Task: estimate the HSE06 result for La2ZnVO6 (R-3).
Answer: mean atomic volume 12 Å³ per atom

Task: estimate the r2SCAN result for AuCuZn₂ (Pmmn, no. 59).
Answer: mean atomic volume 14 Å³ per atom
When AuCuZn2 (Fm-3m) is measured, the volume is 14.26 Å³/atom (diffraction).

Task: estimate the HSE06 result for V₁₆ON (Cmmm, no. 65).
Answer: mean atomic volume 12 Å³ per atom

Task: estimate the HSE06 result for Ag₃LaGa₂O₆ (C2/m, no. 12).
Answer: mean atomic volume 14 Å³ per atom

Q: What does r2SCAN give for MgZnPt3Si (R3m)?
A: The mean atomic volume is 16 Å³ per atom.